Compound, Space group, Case, Functional, Remark, Result, observed
Rb2CaMgSb2, P-4m2, -, HSE06 hybrid DFT, doubtful, hole mass (harmonic mean over directions) 0.796 m_e, -
davemaoite (CaSiO3), Pm-3m, under 9 GPa pressure, N12, -, hole mass (harmonic mean over directions) 0.898 m_e, -
Cu2Ni3Co3Nb4, Pm, -, HSE06 hybrid DFT, -, computed band gap 0.00 eV, -
NiBaO2, P3121, -, r2SCAN meta-GGA, -, largest spin moment on one atom 1.585 μB, -
ScNiTlF6, P312, -, SCAN+rVV10, -, net magnetic moment 0.22 μB per atom, -
AuRh2Lu2YMg3, Amm2, -, DFT (PBEsol), -, formation energy -0.62 eV per atom, -
Re3Se4Te2, P3m1, under 3 GPa pressure, HSE06+D3(BJ), -, computed band gap 0.00 eV, -
Cs2SnPbSe6, P1, +1% biaxial strain in the (001) plane, HSE06 hybrid DFT, doubtful: it relaxed to a cell whose proportions differ from the given one's by over 8%, computed band gap 1.43 eV, -
NaLiV2S4, P-3m1, -, HSE06 hybrid DFT, -, volume 15.0 Å³ per atom, -
MgGeO3, P21/m, -, OFR2, -, mean electron effective mass 0.37 electron masses, -
Sn2Cu4La, I4/mcm, -, DFT (PBEsol), -, bulk modulus 104 GPa, -
Na2LaInSe4, P2/m, -, RPA@r²SCAN, doubtful: it includes the strain energy of another functional's geometry, formation energy -1.43 eV per atom, -
CsIrF6, R-3m, -, SCAN, -, net magnetic moment 0.25 μB per atom, -
C15 Co2Nb, Fd-3m, "-3.6% strain along the [111] axis, no transverse cell relaxation", r2SCAN meta-GGA, doubtful, energy relative to the unstrained cell 25.01 meV/atom, -
Al3Ir3Si, R-3m, -, DFT (PBEsol), -, volume 14.6 Å³ per atom, -
Nb2PdSe6, C2/m, -1.5% equibiaxial strain in (100), HSE06+D3(BJ), -, computed band gap 0.00 eV, -
H4CrO2I2, Pmna, under 2.5 GPa pressure, rev-vdW-DF2, -, computed band gap 0.41 eV, -
CsEuTe2, P63/mmc, +2.4% uniaxial strain along [0001], PBEsol+SOC, -, "density of states within about 0.2 eV of the Fermi level 1.414 states/eV per atom; largest spin moment on one atom 6.321 μB; largest orbital moment on one atom, in size 0.617 μB", -
Cu2SrO2, I41/amd, -, evGW0@r²SCAN, -, computed band gap 2.71 eV, band gap = 3.3 eV
C2H2N2O, Pnma, under 4 GPa pressure, r²SCAN+D3(BJ), -, volume 9.1 Å³ per atom, -
HfSTe, F-43m, -, r2SCAN meta-GGA, -, bulk modulus 40 GPa, -
3R-ScAgO2, -, -, HSE06 hybrid DFT, -, lattice constant a 3.217 Å; lattice constant c 18.55 Å; density 5.540 g/cm³; mean distance to the nearest neighbour 2.085 Å, "a = 3.211, c = 18.538 Å (3-layer polytype, powder)"
HfSiGe2O8, P-1, P-1 order with 50% unlike pairs, MACE-MPA-0 (machine-learned potential), -, transverse speed of sound in a polycrystal 4.346 km/s; elastic Debye temperature 668.7 K, -
CaGa4O7, C2/c, +1% uniaxial strain along [010], DFT (PBEsol), -, mean electron effective mass 0.35 electron masses, -
ordered Ga0.2Al0.8P0.2As0.8, Imm2, -, r²SCANh, -, computed band gap 2.19 eV, -
O1-NiO2, -, +1.5% [0001] uniaxial strain, r²SCAN+D3(BJ), -, "hole mass (harmonic mean over directions) 3.400 m_e; energy relative to the unstrained cell 0.239 meV/atom; uniaxial stress, positive in tension 0.507 GPa", -
ZnSe, P42/mnm, -0.75% equibiaxial strain in (100), HSE06 hybrid DFT, -, mean electron effective mass 0.14 electron masses, unstrained ZnSe (F-43m): electron mass = 0.14 m_e (298 K)
AlCu2Co2Ir, Imm2, -, DFT (PBEsol), -, density of states within about 0.2 eV of the Fermi level 1.039 states/eV per atom; spin polarisation near the Fermi level -45.61 %; largest spin moment on one atom 1.229 μB, -
LaAuSbBi, Pmm2, -, DFT (PBEsol), -, computed band gap 0.00 eV, -
CsRbPb2Br6, P4/mmm, -, MACE-MPA-0+D3(BJ) (machine-learned potential), -, volume 41.7 Å³ per atom, -
ZnCuPdLa, R3m, -0.5% equibiaxial strain in (0001), DFT (PBEsol), -, volume 19.3 Å³ per atom, -
AlZn7Eu2, P-4m2, +2% [110] uniaxial strain, r2SCAN meta-GGA, -, "spin polarisation near the Fermi level 48.33 %; largest spin moment on one atom 6.842 μB; uniaxial stress, positive in tension 1.120 GPa", -